DFT results

When Mg3ZnSe4 (#166) is calculated with PET-OMat-S (machine-learned potential), the bulk modulus B is 60 GPa.
When a 2D sheet of germanium disulfide (in-plane uniaxial ε = +3%, ⊥ shortest lattice translation, other dimensions kept constant) is calculated with DFT (r2SCAN), the theoretical energy gap is 1.54 eV.
We ran DFT (PBE) on TiNbCoAl5 (#123) and found that its bulk modulus B is 126 GPa.
When cesium cadmium triiodide (#221) is calculated with DFT (PBEsol), the density of states within about 0.2 eV of the Fermi energy is 0.346 states/eV per atom, the shear modulus (VRH average) is 10.49 GPa, the Hill-averaged Young's modulus is 27.31 GPa, the elastic stiffness coefficient c11 is 41.56 GPa, the elastic stiffness coefficient c12 is 13.73 GPa and the elastic stiffness coefficient c44 is 8.67 GPa.
When TiZrSi2O8 (I-4m2) (on the lattice of HfZrSi2O8) is calculated with DFT (PBE), the theoretical lowest direct bandgap is 2.408 eV.
We ran hybrid DFT (HSE06) on Li7Ag2N3 (R-3m) and found that its theoretical lowest direct bandgap is 2.171 eV.
We ran DFT (PBEsol) on Y2ScInN4 (#10) (-1.6% (001) biaxial strain) and found that its theoretical lowest direct bandgap is 0.641 eV.
When In6ScBN8 (P-42m) is calculated with GFN1-xTB (tight binding), the bulk modulus B is 98 GPa.
When NbSn2Se6 (#12) (in the unit cell of NbPt2Se6) is calculated with r2SCAN+rVV10, the density of states within about 0.2 eV of the Fermi energy is 0.266 states/eV per atom.
We ran DFT (PBEsol) on AlGa2PAs2 (#44) and found that its lowest optical-branch frequency at the BZ center (negative for an imaginary mode) is 79.07 cm⁻¹.
When InGaAlAs3 (#156) (-4.5% (0001) biaxial strain) is calculated with MACE-MPA-0 (machine-learned potential), the volume per atom is 24.0 A^3/atom.
We ran rVV10 on Pt3S4Se2 (#164) (-1.5% (0001) biaxial strain) and found that its volume per atom is 20.0 A^3/atom.
We ran DFT (PBEsol) on M'-type yttrium tantalate and found that its volume per atom is 12.1 A^3/atom. In the lab, YTaO4 (P2/c) shows a volume of 12.25 Å³/atom (diffraction).
When Hg2ZnTe3 (#5) (uniaxial strain ∥ [001]: +1%) is calculated with DFT (PBEsol), the E(ε) − E(0) is 0.369 meV atom⁻¹ and the axial stress under uniaxial loading (tensile positive) is 0.422 GPa.
We ran DFT (PBE) on TiWN2 (P-6m2) (+2% biaxial strain in the (0001) plane, other dimensions held) and found that its theoretical energy gap is 0.00 eV.
When TiHfRu2N2 (#99) is calculated with PET-OMat-S (machine-learned potential), the volume per atom is 12.8 A^3/atom.
When Ga3P2Sb (#10) is calculated with DFT (LDA), the density of states within about 0.4 eV of the Fermi energy is 0.477 states/eV per atom.
We ran LAK on Ir3Ga (P63/mmc) (remark: doubtful: it includes the strain energy of another functional's geometry) and found that its formation energy is -0.08 eV per atom.
When WMoSe4 (#164) (uniaxial strain ∥ [11-20]: -1.5%) is calculated with DFT (LDA), the theoretical lowest direct bandgap is 1.396 eV. Experimentally, unstrained WMoSe4 (alloy, P63/mmc) has a smallest direct gap of 1.6 eV (80 K, reflectance).
When WMo6 (#69) (+2.25% (001) biaxial strain) is calculated with r2SCAN+rVV10, the volume per atom is 16.0 A^3/atom.
We ran MACE-MPA-0 (machine-learned potential) on copper aluminum oxide (#156) and found that its elastic stiffness coefficient c44 is 24.49 GPa, its VRH Poisson's ratio is 0.327, its longitudinal sound speed in the polycrystalline material is 5.638 km s⁻¹, its transverse sound velocity vt of the polycrystalline aggregate is 2.858 km s⁻¹ and its Debye temperature derived from elastic moduli is 420.3 K.
When CsCNS (Pnma) (+3.6% shear strain between [010] and [001]) is calculated with DFT (PBEsol) (remark: without LO-TO splitting), the top zone-centre optical mode is 2068 cm⁻¹.
We ran non-SCC DFTB (tight binding) on SiC2 (P-3m1) (+1% biaxial strain in the (0001) plane, other dimensions held) and found that its lowest optical-branch frequency at the BZ center (negative for an imaginary mode) is 225.4 cm⁻¹.
When Ge8SSe3Te4 (#6) (uniaxial strain ∥ [010]: +2.4%) is calculated with HSE06@PBE, the theoretical lowest direct bandgap is 0.766 eV.
We ran PET-OMat-S (machine-learned potential) on In2GaAs3 (#119) ((001) plane strained biaxially by +2.4%, remaining dimensions unchanged) and found that its lowest optical-branch frequency at the BZ center (negative for an imaginary mode) is 53.13 cm⁻¹.
When strontium hafnate (#74) (+3% (001) biaxial strain) is calculated with DFT (PBEsol) (remark: doubtful), the orientationally averaged effective hole mass (harmonic average) is 2.194 m_0.
We ran DFT (PBE) on YScN2 (#123) (+3.6% [001]/[110] shear strain) and found that its theoretical energy gap is 0.00 eV.
We ran DFT (r2SCAN) on Rb5AgTe3 (#189) (at p = 4 GPa) and found that its volume per atom is 36.9 A^3/atom.
When ZrMo2O8 (P-3m1) (-1.5% biaxial strain in the (0001) plane) is calculated with PBE+D3(BJ) (remark: without LO-TO splitting), the top zone-centre optical mode is 999 cm⁻¹.
We ran PBEsol0 on LaNdO3 (P3m1) (+1.6% biaxial strain in the (0001) plane) and found that its largest local spin magnetic moment μ_spin is 2.819 μB.
When PdAg3Cu2Sn2 (#6) (-1% (100) biaxial strain) is calculated with DFT (PBE), the theoretical energy gap is 0.00 eV.
We ran DFT (PBE) on Ruddlesden-Popper strontium orthotitanate ((110) plane strained biaxially by +2%, remaining dimensions unchanged) (remark: doubtful) and found that its effective mass of electrons is 0.65 m_0.